HSE06 gives a neutral Sn vacancy (V_Sn) in SnGe5Se5Te in P3m1 (supercell of 48 atoms) a computed widest DOS gap near the Fermi level E_F of 0.377 eV and a computed energy gap between occupied and unoccupied states of 0.000 eV. HSE06 predicts that MoSn2O6 in P42/mnm (remark: doubtful) has a computed widest DOS gap near the Fermi level E_F of 1.587 eV. HSE06 gives tetragonal zircon BiVO4 in I41/amd a computed widest DOS gap near the Fermi level E_F of 3.871 eV and a computed energy gap between occupied and unoccupied states of 3.871 eV. r2SCAN+D3(BJ) predicts that Br substituting for Se (site 3 of 3) in In4Se3S in P3m1 (8.33% Br) (remark: doubtful: the moment doesn't fit the electron count, so bands are partly filled on this k-mesh) has a computed widest DOS gap near the Fermi level E_F of 0.741 eV and a computed energy gap between occupied and unoccupied states of 0.000 eV. evGW@r2SCAN gives a neutral Zn self-interstitial (Zn_i) in CdZn2STe2 in I-4m2 (supercell of 30 atoms) a computed widest DOS gap near the Fermi level E_F of 2.053 eV and a computed energy gap between occupied and unoccupied states of 2.053 eV. HSE06 gives an Y-for-Nb substitution (Y_Nb) in ilmenite-type LiNbO3 in R-3 (on 1 of 8 sublattice sites) a computed widest DOS gap near the Fermi level E_F of 5.164 eV and a computed energy gap between occupied and unoccupied states of 5.164 eV. Experiment gives undoped LiNbO3 (trigonal, R3c) a band gap of 4.0 eV. HSE06 predicts that a Sn-for-Pb substitution (Sn_Pb) in In2PbCl2Br2 in P-1 (on 1 of 5 sublattice sites) has a computed widest DOS gap near the Fermi level E_F of 2.414 eV and a computed energy gap between occupied and unoccupied states of 2.414 eV. HSE06 predicts that a Li-for-Zr substitution (Li_Zr) in zircon (ZrSiO4) (on 1 of 6 sublattice sites) has a computed widest DOS gap near the Fermi level E_F of 5.097 eV, a computed energy gap between occupied and unoccupied states of 0.000 eV, a net magnetic moment of the simulation cell (spin only) of 3 Bohr magnetons and a maximum local spin moment of 0.385 Bohr magnetons. In the lab, undoped ZrSiO4 (I41/amd) shows a band gap of 7.1 eV (estimate from synchrotron-excited luminescence spectra). r2SCAN+D3(BJ) gives a Cd-for-Bi substitution (Cd_Bi) (next to 6 Te) in sulphotsumoite (Bi3Te2S) (16.7% Cd doping) a computed widest DOS gap near the Fermi level E_F of 0.225 eV and a computed energy gap between occupied and unoccupied states of 0.000 eV. HSE06 predicts that Ba2Si in Pnma has a computed widest DOS gap near the Fermi level E_F of 0.317 eV and a computed energy gap between occupied and unoccupied states of 0.317 eV. HSE06 predicts that a Bi-for-Ga substitution (Bi_Ga) in delafossite CuGaO2 (25% Bi doping) has a computed widest DOS gap near the Fermi level E_F of 2.557 eV and a computed energy gap between occupied and unoccupied states of 2.557 eV. In experiments on undoped CuGaO2 (R-3m), the band gap is 2.55 eV (powder, optical absorption). GW (G0W0@r2SCAN) gives Sr3NBi in Pm-3m a computed widest DOS gap near the Fermi level E_F of 0.387 eV and a computed energy gap between occupied and unoccupied states of 0.387 eV. Experimentally, it has a band gap of 0.89 eV (powder, diffuse reflectance). PBE0 gives neutral interstitial Ar (Ar_i) in TlBC4N4 in C2/c (supercell of 40 atoms) a computed widest DOS gap near the Fermi level E_F of 7.234 eV and a computed energy gap between occupied and unoccupied states of 7.234 eV. r2SCANh gives TaNb5P6 in C2 (remark: doubtful) a computed widest DOS gap near the Fermi level E_F of 0.285 eV and a computed energy gap between occupied and unoccupied states of 0.285 eV. HSE06 predicts that neutral interstitial H (H_i) in GaBP2 in P-4m2 (supercell of 32 atoms) has a computed widest DOS gap near the Fermi level E_F of 0.857 eV, a computed energy gap between occupied and unoccupied states of 0.857 eV, a net magnetic moment of the simulation cell (spin only) of 0.999 Bohr magnetons and a maximum local spin moment of 0.293 Bohr magnetons. PBE0 predicts that a Be-for-Mg substitution (Be_Mg) (next to 3 Se and 1 Te) in Mg2Cd4Se5Te in P3m1 (on 1 of 8 sublattice sites) has a computed widest DOS gap near the Fermi level E_F of 1.797 eV and a computed energy gap between occupied and unoccupied states of 1.797 eV.